AuAgTl$_{2}$Ge$_{2}$Te$_{6}$ (#15) by DFT-HSE06 -> calculated direct band gap 0.86 eV
HgAsP (#92) by DFT-HSE06 -> calculated direct band gap 1.44 eV, ρ$_{calc}$ 6.71 g cm⁻³, signed distance to the hull of all other phases (positive above) 28 meV atom⁻¹
Pa$_{7}$LaO$_{19}$ (#160) by HSEsol -> calculated direct band gap 3.66 eV, ρ$_{calc}$ 9.51 g cm⁻³, signed distance to the hull of all other phases (positive above) 16 meV atom⁻¹
YOF (#61) by DFT-HSE06 -> calculated direct band gap 6.81 eV; vs observed: YOF (R-3m): band gap 7.2 eV (powder)